{"compound": "Ti8Hg", "space_group": "I4/mmm", "method": "HSE06", "mean atomic volume [A^3/atom]": 17.5}
{"compound": "Ag4CuAu3As4", "space_group": "I-42m", "method": "MACE-MPA-0 (machine-learned potential)", "c11 [GPa]": 84.67, "c12 [GPa]": 68.51, "c13 [GPa]": 80.53, "c33 [GPa]": 128.5, "c44 [GPa]": -1.22}
{"compound": "CsTaAs2", "space_group": "I-42d", "method": "HSEsol", "calculated Eg^dir [eV]": 0.575}
{"compound": "LaAuZn2Sn", "space_group": "I4mm", "system": "with the lattice vectors of SrAuZn2Sn", "method": "HSE06", "electronic DOS in a window of about ±0.2 eV centered on the Fermi energy [states/eV per atom]": 0.353}
{"compound": "LiZn2GaO4", "space_group": "I-42m", "method": "BLYP", "calculated Eg^dir [eV]": 1.875}
{"compound": "ordered In0.25Ga0.75P0.5Sb0.5", "space_group": "Pm", "system": "under uniaxial strain of -1.5% in the [100] direction", "method": "SevenNet-l3i5 (machine-learned potential)", "strain energy [meV/atom]": 1.368, "applied uniaxial stress (σ > 0 for tension) [GPa]": -1.120}
{"compound": "CaMg2Se2S", "space_group": "Imm2", "method": "HSE06", "remark": "doubtful: it includes the strain energy of another functional's geometry", "energy of mixing ΔE_mix (reference states: CaMg2S3 and CaMg2Se3, both in space group Immm) [meV/atom]": 9.293}
{"compound": "FeAu3", "space_group": "Pmmn", "method": "PBEsol", "bulk elastic modulus [GPa]": 173}
{"compound": "BeZnSi2P4", "space_group": "I-4", "method": "PET-MAD-S 1.6 (machine-learned potential)", "heat of formation [eV per atom]": -0.43}
{"compound": "Cs2Mg2Si2O7", "space_group": "P-31m", "method": "LAK", "mean atomic volume [A^3/atom]": 13.2}
{"compound": "manganese aluminum boride MAB phase", "system": "biaxially strained by +2% in the (001) plane", "method": "HSEsol", "remark": "doubtful: the run may have ended in a false, metastable or unconverged electronic or spin state", "electronic DOS in a window of about ±0.2 eV centered on the Fermi energy [states/eV per atom]": 0.113, "spin polarisation near the Fermi level [%]": 93.58, "largest on-site spin moment [Bohr magnetons]": 0.623, "lab value": "unstrained Mn2AlB2 (Cmmm): ordered moment = 0.71 μB (for Mn, 1.6 K, neutron powder diffraction)"}
{"compound": "MgZnS2", "space_group": "I-42d", "method": "LDA", "heat of formation [eV per atom]": -1.20}
{"compound": "Co2LiSn", "space_group": "Fm-3m", "method": "r²SCAN", "mean atomic volume [A^3/atom]": 12.7}
{"compound": "MnBeGeSiAs4", "space_group": "I-4", "method": "r²SCAN", "mean atomic volume [A^3/atom]": 21.2}
{"compound": "La3SbTe2", "space_group": "Immm", "method": "PBEsol", "bulk elastic modulus [GPa]": 60}
{"compound": "PH2F3", "space_group": "Cmcm", "system": "at p = 0.5 GPa", "method": "PBEsol+D3", "mean atomic volume [A^3/atom]": 10.0}
{"compound": "ordered In0.25Ga0.5Al0.25P", "space_group": "P-42m", "method": "r²SCAN", "mean atomic volume [A^3/atom]": 21.6}
{"compound": "Na2BeGeSe3S", "space_group": "P1", "system": "(001) in-plane biaxial strain of +1.5%, no out-of-plane cell relaxation", "method": "PBEsol", "lowest Γ-point phonon frequency excluding acoustic modes (imaginary reported as negative) [cm^-1]": 62.63, "average ε∞": 5.770, "mean long-wavelength refractive index": 2.402}
{"compound": "half-Heusler TiCoSb", "space_group": "F-43m", "method": "PBEsol", "a [Å]": 5.817, "crystal density [g/cm^3]": 7.711, "average nearest-neighbour interatomic distance [Å]": 2.519, "min. Ti–1NN distance [Å]": 2.519, "d_max from Ti to its first coordination shell [Å]": 2.519, "lab value": "a = 5.883 Å (C1b half-Heusler, X-ray powder diffraction)"}
{"compound": "CrRh2Sn", "space_group": "I4/mmm", "system": "under uniaxial strain of -2% in the [110] direction", "method": "r²SCAN", "average strain perpendicular to the loading direction [%]": 0.531}
{"compound": "TaAgNiCu", "space_group": "I-4m2", "method": "r²SCAN", "heat of formation [eV per atom]": 0.25}
{"compound": "YScZnNi", "space_group": "F-43m", "method": "LDA", "mean atomic volume [A^3/atom]": 17.6}
{"compound": "WAlSe3S", "space_group": "Amm2", "method": "PBEsol", "remark": "doubtful: the cells may differ in a second way, such as a distortion that only some of them made, so their differences needn't come from the stated change", "electronic DOS in a window of about ±0.4 eV centered on the Fermi energy [states/eV per atom]": 0.411}
{"compound": "TaIr", "space_group": "P4/mmm", "method": "PBEsol", "calculated electronic band gap [eV]": 0.00}
{"compound": "ordered Cd0.25Zn0.75S0.75Te0.25", "space_group": "P3m1", "method": "Stillinger-Weber (force field)", "VRH shear modulus G [GPa]": 37.73, "Hill Young's modulus EH [GPa]": 99.63, "c11 [GPa]": 165.6, "c12 [GPa]": 76.25, "c13 [GPa]": 57.19, "c33 [GPa]": 129.5}
{"compound": "germylrubidium (RbGeH3)", "space_group": "P21/m", "method": "HSE06", "highest Γ-point phonon frequency of the simulation cell [cm^-1]": 1792}
{"compound": "Au2In", "space_group": "Fd-3m", "method": "r²SCAN", "mean atomic volume [A^3/atom]": 20.4}
{"compound": "TaRh2Ru", "space_group": "P4/mmm", "method": "PBEsol", "calculated electronic band gap [eV]": 0.00}
{"compound": "Mg2PbI6", "space_group": "C2/m", "method": "r2SCAN+rVV10", "remark": "without LO-TO splitting", "top zone-centre optical mode [cm^-1]": 234}
{"compound": "Ti3MoCu2", "space_group": "P-3m1", "method": "SCAN+rVV10", "remark": "doubtful: it includes the strain energy of another functional's geometry", "heat of formation [eV per atom]": -0.15}
{"compound": "La3Cd2", "space_group": "I4/mmm", "method": "WC", "mean atomic volume [A^3/atom]": 29.6}
{"compound": "ordered ZnS0.25Se0.5Te0.25", "space_group": "Amm2", "method": "LC-ωPBE", "calculated electronic band gap [eV]": 6.53}